Calculated properties

cubic Cd2LiNd [Fm-3m, No. 225] by r²SCAN -> theoretical density 6.52 g/cc, density of states at the Fermi energy 0.496 per eV per atom
tetragonal Cs2MgO6Pu [I4/mmm, No. 139] by r²SCAN -> net magnetic moment μ 0.00 Bohr magnetons per atom
orthorhombic GeTe4Tl2 [I222, No. 23] by r2SCAN+rVV10 -> formation energy from the elements -0.14 eV atom⁻¹
monoclinic BO3Y [Cm, No. 8] by r²SCAN -> net magnetic moment μ 0.00 Bohr magnetons per atom
orthorhombic FeO2Rb [Ima2, No. 46] by r2SCAN+U -> maximum atomic magnetic moment μ_max 3.66 μB, spontaneous magnetization 0.00 T, energy of the lowest non-ferromagnetic order relative to the ferromagnetic state -338 meV per magnetic atom [observed: FeO2Rb (Pbca): ordered moment = 3.925 μB (for Fe, neutron powder diffraction)]
Li2MgNi2O5 [Cm] by r2SCAN+U -> volume per atom 8.5 Å³ per atom
triclinic Br2NiSe6 [P-1, No. 2] by HSE06 -> computed minimum direct band gap 1.78 eV
orthorhombic LiN4V3 [Pnnm, No. 58] by r²SCAN -> volume per atom 8.3 Å³ per atom
tetragonal B3Mn5 [I4/mcm, No. 140] by PBE -> volume per atom 8.9 Å³ per atom
Mg4MoSiO9 [P-4m2] by PBE -> theoretical density 2.13 g/cc, cohesive energy 5.47 eV atom⁻¹
LiCuGa2 [P4/mmm] by a learned potential, on a structure that the potential relaxed and DFT didn't -> mean atomic volume of the structure optimised with a machine-learned potential and not with DFT 14.61 Å³ per atom, energy of formation ΔEf from a machine-learned interatomic potential at the geometry optimized with that potential rather than DFT -0.193 eV atom⁻¹, ΔE_MLIP vs. competing phases (MLIP-relaxed, not DFT-relaxed) 66 meV/atom
CaS·2H2O [P4mm] by r2SCAN+rVV10 -> theoretical density 2.20 g/cc, energy above the convex hull of competing phases 57 meV/atom, cohesive energy 3.91 eV atom⁻¹
triclinic INO3 [P-1, No. 2] by r2SCAN+D4 -> volume per atom 18.5 Å³ per atom
cubic Sn2Te3Tl2 [I2_13, No. 199] by HSE06 -> computed minimum direct band gap 1.05 eV
orthorhombic F8LaSb [Cccm, No. 66] by r²SCAN -> formation energy from the elements -3.24 eV atom⁻¹
monoclinic Ba4N2Pt [P2/m, No. 10] by r2SCAN+rVV10 -> formation energy from the elements -0.65 eV atom⁻¹
tetragonal Co2Pt2Rh [P4_12_12, No. 92] by r²SCAN -> energy above the convex hull of competing phases 25 meV/atom, density of states at the Fermi energy 0.71 per eV per atom
KIrTaO6 [Imm2] by r2SCAN+rVV10 -> formation energy from the elements -1.89 eV atom⁻¹
tetragonal CoNi2V [I4/mmm, No. 139] by r²SCAN -> theoretical density 8.59 g/cc, cohesive energy 4.82 eV atom⁻¹
monoclinic Cu2F6Ni [P2_1/c, No. 14] by r2SCANh -> formation energy from the elements -2.13 eV atom⁻¹
rhombohedral C2MnN2Ni [R-3m, No. 166] by r²SCAN -> volume per atom 11.9 Å³ per atom
K3Na2Mn2I9 [R3] by r²SCAN -> computed VBM–CBM gap 2.71 eV
rhombohedral O15P8 [R3, No. 146] by r2SCAN+D4 -> volume per atom 14.3 Å³ per atom
hexagonal ClLi2P3W2 [P6_3/mmc, No. 194] by HSE06 -> computed VBM–CBM gap 0.00 eV
orthorhombic Mn2NbO8Sb [Imm2, No. 44] by PBE -> maximum atomic magnetic moment μ_max 3.17 μB, spontaneous magnetization 0.00 T, energy of the lowest non-ferromagnetic order relative to the ferromagnetic state -5 meV per magnetic atom
orthorhombic ClCs5S2 [P2_12_12_1, No. 19] by HSE06 under pressure (with r2SCAN's cells and pressures) -> dE_g/d ln V of the lowest direct gap (HSE06) -3.25 eV
LaOF [P4/nmm] by r²SCAN -> formation energy from the elements -4.12 eV atom⁻¹ [observed: LaOF (R-3m): formation enthalpy = -4.184 eV/atom (powder, 298 K, oxide melt drop solution calorimetry)]
tetragonal AgF3Tl [I4/mcm, No. 140] by r²SCAN -> theoretical density 7.44 g/cc, energy above the convex hull of competing phases 81 meV/atom, cohesive energy 3.12 eV atom⁻¹, density of states at the Fermi energy 0.23 per eV per atom
rhombohedral IK2Tl [R-3m, No. 166] by HSE06 -> formation energy from the elements -0.65 eV atom⁻¹
orthorhombic B4RhTa3 [Pmmm, No. 47] by PBE -> theoretical density 13.06 g/cc, energy above the convex hull of competing phases 29 meV/atom, cohesive energy 7.59 eV atom⁻¹, density of states at the Fermi energy 0.55 per eV per atom
ScTi2AlC4 [Immm] by r²SCAN -> formation energy from the elements -0.52 eV atom⁻¹
Ce2O3 [P-3m1] by r²SCAN -> maximum atomic magnetic moment μ_max 0.90 μB, spontaneous magnetization 0.00 T